HSE12s run on orthorhombic BaZnIn2Ge (Imm2) finished: calculated bandgap energy = 0.00 eV
PET-OMat-S (machine-learned potential) run on orthorhombic TaW2 (Cmmm) finished: V/N = 16.8 A^3/atom
DFT (PBEsol) run on rhombohedral BaPtZnIn (R3m) (remark: without LO-TO splitting) finished: highest Γ-point phonon frequency = 188 1/cm
hybrid DFT (HSE06) run on tetragonal LaCo2B2 (I4/mmm), under 12 GPa pressure finished: V/N = 12.1 A^3/atom
DFT (PBEsol) run on trigonal CsIrS2 (P-3m1) finished: E_form = -0.72 eV per atom
r²SCAN+D4 run on orthorhombic BaSrZn2O4 (Pmn2_1) finished: CBM effective mass = 0.34 m_0
r²SCAN+D4 run on trigonal NaLiCdO2 (P3m1), +3% equibiaxial strain in (11-20) finished: low-frequency dielectric constant = 10.4
DFT (LDA) run on Ba2BiTaO6 (C2/m) finished: calculated bandgap energy = 2.39 eV; vs lab value: Ba2BiTaO6 (R-3): band gap = 3.2 eV (film, 40 nm, optical absorption)
optB86b-vdW run on Ge5SSe2Te2 (R3m), +2% biaxial strain in the (0001) plane finished: energy relative to the unstrained structure = 5.623 meV/atom, average in-plane stress (tensile positive) = 1.847 GPa
hybrid DFT (HSE06) run on CuHg2BS4 (I-4) finished: CBM effective mass = 0.17 m_0
DFT (r2SCAN) run on trigonal Au2CrO2 (P-3m1) finished: lattice constant a = 2.926 angstrom, unit cell dimension c = 8.818 angstrom, ρ = 12.14 g/cc, mean distance to the closest neighbouring atom = 2.082 angstrom, minimum first-shell coordination distance d_min of O = 1.959 angstrom, longest O bond length in the first coordination shell = 1.959 angstrom
DFT (PBEsol) run on tetragonal BaCo2Sn2 (I4/mmm) finished: E_form = -0.19 eV per atom
r²SCAN+D3(BJ) run on HfSSe (P3m1), -0.8% biaxial strain in the (0001) plane finished: lattice constant a = 3.661 angstrom, unit cell dimension c = 18.20 angstrom, ρ = 6.830 g/cc, mean distance to the closest neighbouring atom = 2.590 angstrom, minimum first-shell coordination distance d_min of Se = 2.648 angstrom, longest Se bond length in the first coordination shell = 2.661 angstrom
HISS+SOC run on trigonal Pb3S2Se (P-3m1) finished: calculated direct band gap = 0.272 eV
MS0 run on L12 Pt3Sn, -2% equibiaxial strain in (001) finished: V/N = 15.5 A^3/atom; vs lab value: unstrained Pt3Sn (Pm-3m): volume = 16.00 Å³/atom (diffraction)
MACE-MPA-0 (machine-learned potential) run on hexagonal Ta2Nb3C2N3 (P-6m2) finished: G_Hill = 124.1 GPa, polycrystalline Young's modulus (Hill) = 332.8 GPa, stiffness matrix element C11 = 555.0 GPa, stiffness matrix element C12 = 258.2 GPa, stiffness matrix element C13 = 206.0 GPa, stiffness matrix element C33 = 679.6 GPa
hybrid DFT (HSE06) run on cubic MnCo2Al (Fm-3m) finished: electronic density of states near the Fermi level (within about 0.2 eV) = 0.428 states/eV per atom, degree of spin polarisation around E_F = -39.14 %, maximum local spin moment = 3.955 μ_B
hybrid DFT (HSE06) run on rhombohedral K2PbGeBr6 (R3), under 6 GPa pressure finished: ρ = 4.902 g/cc, mean distance to the closest neighbouring atom = 2.787 angstrom, minimum first-shell coordination distance d_min of Pb = 2.835 angstrom, longest Pb bond length in the first coordination shell = 2.965 angstrom, relative change in volume ΔV/V_0 = -24.50 %
DFT (LDA) run on MgGe2O5 (Cmcm) finished: CBM effective mass = 0.30 m_0
r²SCAN+SOC run on MgRuIrSn (Imm2) finished: V/N = 15.5 A^3/atom
vdW-DF-cx run on trigonal WTaN2 (P3m1), at the lattice parameters of WMoN2 finished: electronic density of states near the Fermi level (within about 0.2 eV) = 0.752 states/eV per atom, average electron speed at the Fermi level = 2.715 10⁵ m/s
hybrid DFT (HSE06) run on tetragonal CuTi2P3 (P-4m2) finished: calculated bandgap energy = 0.00 eV
rVV10 run on rhombohedral ordered In0.75Ga0.25Te (R3m) finished: calculated bandgap energy = 0.00 eV
DFT (PBEsol) run on rhombohedral CoNiGeSi3 (R3m), uniaxially strained by +0.8% along [0001] finished: electronic density of states near the Fermi level (within about 0.2 eV) = 0.200 states/eV per atom, energy relative to the unstrained structure = 0.474 meV/atom, stress along the uniaxial loading direction (positive for tension) = 1.703 GPa